Computed values

AlN(10-10) fully covered with Al–NH2 and N–H groups (one adsorbate per top-layer Al or N), band of the rock of CH3 bonded to C (mixed with the rock of CH3 bonded to N; the highest in wavenumber of 3 such; 3 modes per cell) at the reacting site after the step N-H* + Hf(NEtMe)4 → N-Hf(NEtMe)3* + HNEtMe, 0.9 nm² cell
functional: GGA-PBEsol
remark: the product may have lower forms
harmonic wavenumber (intensity-weighted mean): 1046 cm-1

Au2Ni4Si7 (C2/m), r2SCAN structure, axes b < c < a
functional: HSE
product ρλ of resistivity and mean free path (constant mean free path, from the conductivity's mean over directions): 24.7 ×10⁻¹⁶ Ω m²

gas-phase dissociation Te(OH)(OEt) → Te(OEt) + OH
functional: ωB97M-V//ωB97X-D3(BJ)
remark: not checked against measurements
bond dissociation energy at 0 K: 2.83 eV

vacancy–substitutional complex V_S–Mn_W in a freestanding 2H-WS2 sheet
functional: r2SCAN+rVV10
remark: a lower bound, as the guest's own compounds aren't counted; not checked against measurements
formation energy when neutral (W-rich, with Mn from α-Mn): 2.69 eV
formation energy when neutral (S-rich, with Mn from α-Mn): 1.42 eV

Cu2O(100) model of the Cu native oxide, with 5.6 bridging OH sites per nm², reaction Ru(dmpd)2 → C14H21Ru* + H* (by C-H scission; Ru(dmpd)2 = bis(2,4-dimethylpentadienyl)ruthenium), 1.43 nm² cell, gas at 10 Pa
functional: transition-state theory on HSE06-D3(BJ)//r2SCAN+rVV10
remark: r2SCAN+rVV10 missed its lab check on sticking probabilities; with estimated vibrations
log10 of the rate constant of the reaction from the adsorbed state in s⁻¹ (250 °C): -1.0

isolated slab with 6 metal-atom layers built from bulk antipolar Pbca ZrO2 in the (001) orientation, indexed on a 10.1 × 5.3 × 5.1 Å cell, at +3% biaxial strain, bare
functional: r2SCAN+rVV10
remark: not checked against measurements
effective coordination number in cation layer 1 (counted from the surface, mean of both faces): 4.7
effective coordination number in cation layer 2 (counted from the surface, mean of both faces): 6.6
effective coordination number in cation layer 3 (counted from the surface, mean of both faces): 6.8

reaction Ru(C6H6)(tmm)* + O* → Ru(cyclo[CCHCHCHCHCH])(tmm)* + OH* on Ru(0001), tmm: trimethylenemethane
functional: RPBE//rev-vdW-DF2
activation barrier from the separately adsorbed reactants: 1.56 eV

Mo2NiB2 (Immm), axes a < b < c
functional: r²SCAN
lattice constant a: 3.177 Å
lattice constant b: 4.540 Å
lattice constant c: 7.078 Å
measured: a = 3.18, b = 4.55, c = 7.07 Å (diffraction, on the paper's own axes)

amorphous Al2O3 with 7.2 OH per nm², carrying the product of MoCl5 → MoCl4* + Cl* (with one of the surface's O pulled off it and onto the Mo in the product's settled form, so that the unit has no bond to the surface), reaction MoOCl4* + H2 → MoHOCl3* + HCl, 1.11 nm² cell
functional: HSE06-D3(BJ)//r2SCAN+rVV10
remark: not checked against measurements; one patch of a glass that a learned potential made; the precursor's own reaction is doubtful; the slab has a lower form
activation barrier (from the adsorbed state): 1.04 eV
transition-state energy (relative to the separated reactants): 0.96 eV
reaction energy (from the separated reactants to the adsorbed products): 0.72 eV
reaction energy (from the separated reactants to the separated products): 1.20 eV
desorption energy of the gaseous product: 0.48 eV

gaseous SbHMe2
functional: PBE0-D3(BJ)
Sb-H distance (centre to ligand): 1.716 Å
Sb-C distance (centre to ligand): 2.159 Å
intrinsic atomic orbital charge on the central Sb: 0.58 e
Bader charge on the central Sb: 1.04 e

decomposition of adsorbed SiClN(CH3)2 to adsorbed SiN(CH3)2 and adsorbed Cl on silicon-terminated TiSi(210) (indexed with b < c < a)
functional: rev-vdW-DF2
remark: this method missed its lab check
activation barrier from the adsorbed reactant: 0.09 eV

Si(100)-(2×1), with one H on each dimer atom, etch step (*O)2(*SiH)SiH + HCl(g) → (*O)2SiHCl + *SiH2 (HCl breaking the Si-Si dimer bond; O inserted in two of its back bonds), 1.18 nm² cell
functional: ωB97M-V//r2SCAN+rVV10
remark: not checked against measurements
adsorption energy before reaction (negative if bound): -0.12 eV
reaction energy (from the separated reactants to the product): -1.60 eV